According to DFT (PBEsol), Hf3VAl2C2 (P3m1) has a cell parameter a of 3.162 Å and a lattice constant c of 13.96 Å.
According to DFT (r2SCAN), Ca2Ir2GaSi (P4mm) has a cell parameter a of 4.199 Å and a lattice constant c of 6.927 Å.
At the DFT (r2SCAN) level, substitutional Nb on the Mo site in HfMoSi (P31m) (1 out of 9) shows a cell parameter a of 7.036 Å, a lattice constant c of 3.474 Å, an average distance from the impurity site to the 4 nearest atoms of 2.616 Å and a relative variation of the volume per atom of 0.838 %.
According to DFT (r2SCAN), substitutional Lu on the Ca site in Ba2CaAl2P4 (P-1) (1 out of 4) has a cell parameter a of 4.059 Å, a length of lattice vector b of 7.578 Å, a lattice constant c of 7.975 Å, an average distance from the impurity site to the 10 nearest atoms of 3.062 Å and a relative variation of the volume per atom of -1.239 %.
According to r2SCAN+D3(BJ), substitutional As on the Se site (next to 1 Bi and 2 Sb) in Bi3Sb3Se2Te7 (Cm) (1 out of 6) has a cell parameter a of 22.17 Å, a length of lattice vector b of 4.262 Å, a lattice constant c of 10.62 Å, an average distance from the impurity site to the 3 nearest atoms of 2.768 Å and a relative variation of the volume per atom of -1.076 %.
Experimentally, CaSiF6 (R-3) has a = 5.35, c = 13.583 Å (laboratory powder X-ray diffraction). According to DFT (r2SCAN), calcium hexafluorosilicate (CaSiF6) (R-3) has a cell parameter a of 5.220 Å and a lattice constant c of 13.74 Å.
At the DFT (PBEsol) level, substitutional Ag on the Ni site in TbNiBC (P4/nmm) (1 out of 8) shows a cell parameter a of 3.529 Å, a lattice constant c of 7.557 Å, an average distance from the impurity site to the 4 nearest atoms of 2.250 Å and a relative variation of the volume per atom of 2.321 %.
According to DFT (r2SCAN), In substituting for Ge in LaMnGe (P4/nmm) (1 in 8) has a cell parameter a of 4.414 Å, a lattice constant c of 7.243 Å, an average distance from the impurity site to the 4 nearest atoms of 2.776 Å and a relative variation of the volume per atom of 1.997 %.
When CeH2P2O6 (P-3m1) is measured, a = 5.686, c = 5.61 Å (293 K, diffraction). According to r2SCAN+D3(BJ), CeH2P2O6 (P-3m1) has a cell parameter a of 5.745 Å, a density of 3.314 g/cm^3 and a nearest-neighbor distance averaged over all atoms of 1.544 Å.
At the DFT (r2SCAN) level, IrB3 (P-6m2) shows a cell parameter a of 2.916 Å and a lattice constant c of 4.615 Å.
According to DFT (r2SCAN), substitutional Al on the Sn site (site 2 of 2) in SnSi3 (P3m1) (1 out of 8) has a cell parameter a of 3.999 Å, a lattice constant c of 13.40 Å, an average distance from the impurity site to the 4 nearest atoms of 2.425 Å and a relative variation of the volume per atom of -1.328 %.
At the hybrid DFT (HSE06) level, substitutional Nb on the Mo site in Rb2MoO2S2 (C2/c) (1 out of 4) shows a cell parameter a of 12.01 Å, a length of lattice vector b of 7.429 Å, a lattice constant c of 10.13 Å, an average distance from the impurity site to the 2 nearest atoms of 1.778 Å and a relative variation of the volume per atom of 0.935 %.
According to DFT (r2SCAN), Sr4Mg3 (Cmmm) has a cell parameter a of 6.731 Å, a length of lattice vector b of 11.66 Å and a lattice constant c of 7.131 Å.
According to DFT (r2SCAN), substitutional Al on the Ge site (site 3 of 3) in SnGe3SeTe3 (Cm) (1 out of 18) has a cell parameter a of 14.10 Å, a length of lattice vector b of 4.218 Å, a lattice constant c of 7.818 Å, an average distance from the impurity site to the 6 nearest atoms of 2.853 Å and a relative variation of the volume per atom of -0.677 %.
At the hybrid DFT (HSE06) level, substitutional Pt on the Ag site (4-fold site) in Ag2SiS3 (P2_1/c) (doped with 6.25% platinum) shows a cell parameter a of 6.657 Å, a length of lattice vector b of 6.779 Å, a lattice constant c of 13.26 Å, an average distance from the impurity site to the 4 nearest atoms of 2.491 Å and a relative variation of the volume per atom of -0.360 %.
According to DFT (r2SCAN), substitutional Zr on the Nb site in defect pyrochlore potassium niobate (1 out of 8) has a cell parameter a of 10.64 Å, an average distance from the impurity site to the 6 nearest atoms of 2.090 Å and a relative variation of the volume per atom of 1.542 %.